trigonal InAl$_3$As$_4$ (space group P3m1, #156), on the lattice of InAl3P4 by TASK → theoretical band gap 2.09 eV
monoclinic NaAl$_2$S$_3$I (space group Cm, #8), -0.75% biaxial strain in the (001) plane by LDA → theoretical band gap 2.28 eV
monoclinic SnPbSi$_2$O$_8$ (space group C2/m, #12) by r2SCAN+rVV10 → theoretical band gap 1.71 eV
monoclinic BiSb$_3$O$_8$ (space group C2, #5) by PBEsol+D3 → theoretical band gap 2.38 eV
rhombohedral LaNi$_2$Ga (space group R$\bar{3}$m, #166) by vdW-DF2 → theoretical band gap 0.00 eV
Rb2Pb2S3 (space group C2/m) by r2SCAN → theoretical band gap 1.50 eV
rhombohedral NaBiS$_2$ (space group R$\bar{3}$m, #166) by DD-r2SCANH+SOC → theoretical band gap 1.75 eV [lab value: NaBiS2 (alloy, Fm-3m): band gap = 1.4 eV (nanostructure, optical absorption)]
hexagonal Ba$_2$SrCl$_6$ (space group P$\bar{6}$2m, #189), +1.5% shear strain between [1-100] and [0001] by B3LYP → theoretical band gap 6.10 eV
tetragonal SrTiO$_3$ by GLLB-SC → theoretical band gap 3.96 eV [lab value: band gap = 3.22 eV (perovskite, single crystal, 8 K, photoluminescence)]
D022 TaAl$_3$, +2.25% shear strain between [100] and [001] by HSE06 → theoretical band gap 0.00 eV [lab value: unstrained TaAl3 (I4/mmm): band gap = 0 eV (metallic, no gap)]
GaAl2N3 (space group P63mc), -0.5% biaxial strain in the (0001) plane by HSE06 → theoretical band gap 4.61 eV [lab value: GaAl2N3 (alloy, P63mc): band gap = 4.87 eV (film, optical transmittance and reflectance)]
tetragonal K$_2$MgHfTe$_4$ (space group I$\bar{4}$2m, #121) by HSE06 → theoretical band gap 2.60 eV